DFT results

When K2ZnGeCl6 (R3) (+1.5% biaxial strain in the (10-10) plane) is calculated with PET-OMAD-S (machine-learned potential) (remark: without LO-TO splitting), the highest phonon wavenumber at q = 0 (without LO–TO splitting) is 344 cm-1.

We ran r²SCAN on WNi6Zn (P4/mmm) (+1% biaxial strain in the (001) plane) (remark: without LO-TO splitting) and found that its highest phonon wavenumber at q = 0 (without LO–TO splitting) is 281 cm-1.

We ran GGA-PBEsol on KZn2Cd2As3 (R-3m) (remark: without LO-TO splitting) and found that its highest phonon wavenumber at q = 0 (without LO–TO splitting) is 209 cm-1.

When hexagonal ordered Ba₀.₅Sr₀.₅As (P6̄m2) is calculated with GGA-PBEsol (remark: without LO-TO splitting), the highest phonon wavenumber at q = 0 (without LO–TO splitting) is 198 cm-1.

We ran r²SCAN on CdHg3ZnTe5 (R3m) (remark: without LO-TO splitting) and found that its highest phonon wavenumber at q = 0 (without LO–TO splitting) is 178 cm-1.

When orthorhombic Ga₂AlN₂P (Imm2) is calculated with GGA-PBEsol (remark: without LO-TO splitting), the highest phonon wavenumber at q = 0 (without LO–TO splitting) is 651 cm-1.

When unstrained Cu2ZnSnS4 (I-4) is measured, the highest zone-centre phonon is 352 cm⁻¹ (single crystal, polarised Raman scattering). When Cu2ZnSnS4 (I-4) (+2% uniaxial strain along [001]) is calculated with r²SCAN (remark: without LO-TO splitting), the highest phonon wavenumber at q = 0 (without LO–TO splitting) is 343 cm-1.

We ran GGA-PBEsol on Pb2SrS3 (Immm) (on the lattice of Ba2SrS3) (remark: without LO-TO splitting) and found that its highest phonon wavenumber at q = 0 (without LO–TO splitting) is 176 cm-1.

We ran GGA-PBEsol on tetragonal Cd₃IrAu₂ (P4/mmm) (remark: without LO-TO splitting) and found that its highest phonon wavenumber at q = 0 (without LO–TO splitting) is 179 cm-1.

When B2 MnPd (-2% biaxial strain parallel to (110)) is calculated with r²SCAN (remark: not the ground state; without LO-TO splitting), the highest phonon wavenumber at q = 0 (without LO–TO splitting) is 232 cm-1.

When NiSi2 (Fm-3m) (+2.25% shear strain between [110] and [001]) is calculated with optB88-vdW (remark: without LO-TO splitting), the highest phonon wavenumber at q = 0 (without LO–TO splitting) is 309 cm-1.

We ran r²SCAN on hexagonal La₂GaAl₂Ge (P6̄m2) (biaxially strained by +1% in the (0001) plane, cell otherwise fixed) (remark: without LO-TO splitting) and found that its highest phonon wavenumber at q = 0 (without LO–TO splitting) is 333 cm-1.

When monoclinic Ba₂Cu₃AgO₄ (C2/m) (at 1.5 gigapascals) is calculated with HSE (remark: without LO-TO splitting), the highest phonon wavenumber at q = 0 (without LO–TO splitting) is 622 cm-1.

When monoclinic AgInTe₂O₈ (C2/m) is calculated with r²SCAN (remark: without LO-TO splitting), the highest phonon wavenumber at q = 0 (without LO–TO splitting) is 842 cm-1.

When 2H-WTe₂ (+0.8% uniaxial strain parallel to [0001]) is calculated with LDA (remark: without LO-TO splitting), the highest phonon wavenumber at q = 0 (without LO–TO splitting) is 248 cm-1.

When WRuIr2 (P4/mmm) is calculated with GGA-PBEsol (remark: without LO-TO splitting), the highest phonon wavenumber at q = 0 (without LO–TO splitting) is 201 cm-1.